{"formula": "BaSrNb2O6", "sg": "P4/mmm", "case": "at 10 GPa", "xc": "r2SCAN", "unit-cell edge length a [angstrom]": 4.004, "lattice parameter c [angstrom]": 8.004, "crystal density [g/cm3]": 6.556, "average nearest-neighbor distance [angstrom]": 2.158}
{"formula": "NaSi (sodium monosilicide)", "sg": "C2/c", "case": "(001)-plane biaxial strain: +1.6%", "xc": "PBEsol", "unit-cell edge length a [angstrom]": 12.07, "b-axis lattice constant [angstrom]": 6.487, "lattice parameter c [angstrom]": 10.89, "crystal density [g/cm3]": 1.810, "average nearest-neighbor distance [angstrom]": 2.656, "minimum first-shell distance around Si [angstrom]": 2.390, "measured": "NaSi (C2/c): a = 12.17, b = 6.55, c = 11.15 Å (powder XRD, on the paper's own axes)"}
{"formula": "Ge2TeSe", "sg": "Pmc21", "xc": "rVV10", "unit-cell edge length a [angstrom]": 4.134, "b-axis lattice constant [angstrom]": 4.546, "lattice parameter c [angstrom]": 11.81, "crystal density [g/cm3]": 5.265, "average nearest-neighbor distance [angstrom]": 2.668, "minimum first-shell distance around Ge [angstrom]": 2.586}
{"formula": "Bi3GaIn2", "sg": "C222", "case": "(100)-plane biaxial strain: -0.8%", "xc": "PBEsol", "unit-cell edge length a [angstrom]": 6.898, "b-axis lattice constant [angstrom]": 20.41, "lattice parameter c [angstrom]": 4.733, "crystal density [g/cm3]": 9.234, "average nearest-neighbor distance [angstrom]": 3.044, "minimum first-shell distance around In [angstrom]": 3.051}
{"formula": "AlInMgO4", "sg": "R3m", "case": "at 1.5 gigapascals", "xc": "PBEsol", "unit-cell edge length a [angstrom]": 3.276, "lattice parameter c [angstrom]": 25.10, "crystal density [g/cm3]": 4.916, "average nearest-neighbor distance [angstrom]": 1.938, "minimum first-shell distance around Mg [angstrom]": 1.955, "longest Mg–neighbour distance in the first coordination sphere [angstrom]": 1.980}
{"formula": "InPbTe", "sg": "R-3m", "case": "at 6 GPa", "xc": "rev-vdW-DF2", "unit-cell edge length a [angstrom]": 4.162, "lattice parameter c [angstrom]": 38.56, "crystal density [g/cm3]": 7.746, "average nearest-neighbor distance [angstrom]": 2.818, "minimum first-shell distance around Te [angstrom]": 2.813, "longest Te–neighbour distance in the first coordination sphere [angstrom]": 2.813}
{"formula": "MgO2Zn", "sg": "Pmn21", "xc": "PBE", "unit-cell edge length a [angstrom]": 3.299, "b-axis lattice constant [angstrom]": 11.38, "lattice parameter c [angstrom]": 5.227, "crystal density [g/cm3]": 4.120, "average nearest-neighbor distance [angstrom]": 1.991, "d_min(Zn–any atom) [angstrom]": 1.992}
{"formula": "Na2MnTiF8", "sg": "I-4", "xc": "PBE+U", "unit-cell edge length a [angstrom]": 5.360, "lattice parameter c [angstrom]": 10.87}
{"formula": "K2Mn2O3", "sg": "P21/c", "case": "(100)-plane biaxial strain: -1.5%", "xc": "PBE", "unit-cell edge length a [angstrom]": 6.125, "b-axis lattice constant [angstrom]": 6.356, "lattice parameter c [angstrom]": 6.452, "crystal density [g/cm3]": 3.425, "average nearest-neighbor distance [angstrom]": 2.215, "minimum first-shell distance around O [angstrom]": 2.012}
{"formula": "S3SeV2", "sg": "P-6m2", "xc": "PBE+D3(BJ)", "unit-cell edge length a [angstrom]": 3.180, "lattice parameter c [angstrom]": 23.43, "crystal density [g/cm3]": 4.484, "average nearest-neighbor distance [angstrom]": 2.379, "minimum first-shell distance around S [angstrom]": 2.352, "longest S–neighbour distance in the first coordination sphere [angstrom]": 2.355}
{"formula": "Sc6NiTe2", "sg": "P-62m", "case": "-0.8% uniaxial strain along [11-20]", "xc": "PBEsol", "unit-cell edge length a [angstrom]": 7.699, "lattice parameter c [angstrom]": 3.689, "crystal density [g/cm3]": 5.151, "average nearest-neighbor distance [angstrom]": 2.804, "minimum first-shell distance around Ni [angstrom]": 2.585, "longest Ni–neighbour distance in the first coordination sphere [angstrom]": 2.630, "measured": "unstrained Sc6NiTe2 (P-62m): a = 7.741 Å (polycrystal, 295 K, powder X-ray diffraction)"}
{"formula": "CoO6Sr2Ti", "sg": "P4/mmm", "xc": "PBEsol", "unit-cell edge length a [angstrom]": 5.369, "lattice parameter c [angstrom]": 3.855, "crystal density [g/cm3]": 5.649, "average nearest-neighbor distance [angstrom]": 2.046}
{"formula": "Cu3Ni2", "sg": "C2/m", "xc": "r2SCAN", "unit-cell edge length a [angstrom]": 8.288, "b-axis lattice constant [angstrom]": 2.493, "lattice parameter c [angstrom]": 6.113, "crystal density [g/cm3]": 9.302, "average nearest-neighbor distance [angstrom]": 2.463, "conventional-cell β [°]": 119.5}
{"formula": "CGe2Si4", "sg": "Cm", "case": "(010)-plane biaxial strain: -3%", "xc": "LDA", "unit-cell edge length a [angstrom]": 11.77, "b-axis lattice constant [angstrom]": 3.699, "lattice parameter c [angstrom]": 10.58, "crystal density [g/cm3]": 3.904, "average nearest-neighbor distance [angstrom]": 2.081, "minimum first-shell distance around Ge [angstrom]": 1.949}
{"formula": "CuPt-ordered AlAs2Ga", "case": "at 3 gigapascals", "xc": "PBEsol", "unit-cell edge length a [angstrom]": 3.961, "lattice parameter c [angstrom]": 19.40, "crystal density [g/cm3]": 4.661, "average nearest-neighbor distance [angstrom]": 2.424, "mean As-site bond distance (CN = 4) [angstrom]": 2.425}
{"formula": "kappa-aluminum(III) oxide", "case": "(010)-plane biaxial strain: +2.4%", "xc": "r2SCAN", "unit-cell edge length a [angstrom]": 4.950, "b-axis lattice constant [angstrom]": 8.161, "lattice parameter c [angstrom]": 9.146, "crystal density [g/cm3]": 3.666, "average nearest-neighbor distance [angstrom]": 1.808, "minimum first-shell distance around Al [angstrom]": 1.756, "measured": "Al2O3 (Pna21): a = 4.844, b = 8.33, c = 8.955 Å (diffraction, on the paper's own axes); unstrained Al2O3 (κ, Pna21): density = 3.72 g/cm³"}
{"formula": "Ni3Pd3Rb4S8", "sg": "C2", "xc": "r2SCAN", "unit-cell edge length a [angstrom]": 5.878, "b-axis lattice constant [angstrom]": 27.28, "lattice parameter c [angstrom]": 6.035, "crystal density [g/cm3]": 4.250, "average nearest-neighbor distance [angstrom]": 2.518, "conventional-cell β [°]": 118.0}
{"formula": "B2 rhodium aluminide", "sg": "Pm-3m", "case": "at 7.5 gigapascals", "xc": "PBEsol", "unit-cell edge length a [angstrom]": 2.940, "crystal density [g/cm3]": 8.488, "average nearest-neighbor distance [angstrom]": 2.546, "minimum first-shell distance around Rh [angstrom]": 2.546, "longest Rh–neighbour distance in the first coordination sphere [angstrom]": 2.546, "(V − V0)/V0 [%]": -3.216, "measured": "RhAl (CsCl type, Pm-3m) at ambient pressure: a = 2.986 Å; RhAl (Pm-3m) at ambient pressure: density = 8.1 g/cm³ (X-ray)"}
{"formula": "ZrTe2", "sg": "P-3m1", "xc": "PBE+D3(BJ)", "unit-cell edge length a [angstrom]": 3.866, "lattice parameter c [angstrom]": 6.518, "crystal density [g/cm3]": 6.820, "average nearest-neighbor distance [angstrom]": 2.881, "minimum first-shell distance around Te [angstrom]": 2.881, "longest Te–neighbour distance in the first coordination sphere [angstrom]": 2.881, "measured": "a = 3.946, c = 6.624 Å (single crystal, single-crystal X-ray diffraction), density = 6.38 g/cm³"}
{"formula": "HgPbTe2", "sg": "R-3m", "case": "at 1 gigapascals", "xc": "r2SCAN", "unit-cell edge length a [angstrom]": 4.451, "lattice parameter c [angstrom]": 21.53, "crystal density [g/cm3]": 8.942, "average nearest-neighbor distance [angstrom]": 3.105, "minimum first-shell distance around Hg [angstrom]": 3.074, "longest Hg–neighbour distance in the first coordination sphere [angstrom]": 3.074}
{"formula": "Cd2SSe", "sg": "P3m1", "case": "at 0.5 gigapascals", "xc": "PBEsol", "unit-cell edge length a [angstrom]": 4.203, "lattice parameter c [angstrom]": 6.864, "crystal density [g/cm3]": 5.310, "average nearest-neighbor distance [angstrom]": 2.547, "minimum first-shell distance around Se [angstrom]": 2.606, "longest Se–neighbour distance in the first coordination sphere [angstrom]": 2.635}
{"formula": "BrHgP", "sg": "Cm", "xc": "PBE+D3(BJ)", "unit-cell edge length a [angstrom]": 7.627, "b-axis lattice constant [angstrom]": 4.381, "lattice parameter c [angstrom]": 5.739, "crystal density [g/cm3]": 6.040, "average nearest-neighbor distance [angstrom]": 2.387, "conventional-cell β [°]": 116.7}
{"formula": "Ho7Cr4Sn13", "sg": "Pm", "xc": "PBE", "unit-cell edge length a [angstrom]": 11.51, "b-axis lattice constant [angstrom]": 4.450, "lattice parameter c [angstrom]": 11.57, "conventional-cell β [°]": 90.10}
{"formula": "IrO4Ru", "sg": "P21/c", "case": "(001)-plane biaxial strain: -3%", "xc": "r2SCAN", "unit-cell edge length a [angstrom]": 4.727, "b-axis lattice constant [angstrom]": 4.727, "lattice parameter c [angstrom]": 5.011, "crystal density [g/cm3]": 10.60, "average nearest-neighbor distance [angstrom]": 1.959, "minimum first-shell distance around O [angstrom]": 1.954}
{"formula": "FeOCl", "sg": "P2/c", "case": "+1% uniaxial strain along [100]", "xc": "rev-vdW-DF2", "unit-cell edge length a [angstrom]": 3.384, "b-axis lattice constant [angstrom]": 7.770, "lattice parameter c [angstrom]": 4.926, "crystal density [g/cm3]": 3.718, "average nearest-neighbor distance [angstrom]": 2.052, "minimum first-shell distance around Cl [angstrom]": 2.350, "measured": "unstrained FeOCl (Pmmn): density = 3.606 g/cm³ (single crystal, X-ray density)"}
{"formula": "Be3Cd3S5Se", "sg": "P3m1", "xc": "r2SCAN", "unit-cell edge length a [angstrom]": 3.804, "lattice parameter c [angstrom]": 19.28, "crystal density [g/cm3]": 4.149, "average nearest-neighbor distance [angstrom]": 2.243, "minimum first-shell distance around Be [angstrom]": 2.056, "longest Be–neighbour distance in the first coordination sphere [angstrom]": 2.310}
{"formula": "Al2Mg3N4", "sg": "C2/c", "case": "(100)-plane biaxial strain: +3%", "xc": "PBE", "unit-cell edge length a [angstrom]": 9.678, "b-axis lattice constant [angstrom]": 7.479, "lattice parameter c [angstrom]": 5.646, "crystal density [g/cm3]": 2.973, "average nearest-neighbor distance [angstrom]": 2.021, "minimum first-shell distance around Al [angstrom]": 1.901, "measured": "unstrained Al2Mg3N4 (hexagonal): density = 3.05 g/cm³"}
{"formula": "HfTi5C3N3", "sg": "Pm", "xc": "PBE", "unit-cell edge length a [angstrom]": 5.332, "b-axis lattice constant [angstrom]": 3.076, "lattice parameter c [angstrom]": 7.528, "crystal density [g/cm3]": 6.670, "average nearest-neighbor distance [angstrom]": 2.141, "conventional-cell β [°]": 90.12}
{"formula": "H4K2Pt", "sg": "I4/mmm", "xc": "PBEsol", "unit-cell edge length a [angstrom]": 5.696, "lattice parameter c [angstrom]": 7.687, "crystal density [g/cm3]": 3.692, "average nearest-neighbor distance [angstrom]": 1.982, "minimum first-shell distance around K [angstrom]": 2.807, "longest K–neighbour distance in the first coordination sphere [angstrom]": 2.807}
{"formula": "NiCu2Zn", "sg": "P4/mmm", "case": "at 4.5 GPa", "xc": "PBEsol", "unit-cell edge length a [angstrom]": 3.513, "lattice parameter c [angstrom]": 3.615, "crystal density [g/cm3]": 9.349, "average nearest-neighbor distance [angstrom]": 2.484, "minimum first-shell distance around Zn [angstrom]": 2.484, "longest Zn–neighbour distance in the first coordination sphere [angstrom]": 2.520, "measured": "NiCu2Zn (P4/mmm) at ambient pressure: a = 3.635, c = 3.635 Å (diffraction)"}
{"formula": "C2InMgP2", "sg": "Pmm2", "xc": "PBEsol", "unit-cell edge length a [angstrom]": 2.589, "b-axis lattice constant [angstrom]": 5.387, "lattice parameter c [angstrom]": 7.135, "crystal density [g/cm3]": 3.756, "average nearest-neighbor distance [angstrom]": 1.955}
{"formula": "C4Ta3V", "sg": "P21/m", "case": "(001)-plane biaxial strain: -2%", "xc": "PBEsol", "unit-cell edge length a [angstrom]": 5.252, "b-axis lattice constant [angstrom]": 3.036, "lattice parameter c [angstrom]": 10.39, "crystal density [g/cm3]": 13.05, "average nearest-neighbor distance [angstrom]": 2.146, "minimum first-shell distance around C [angstrom]": 2.098}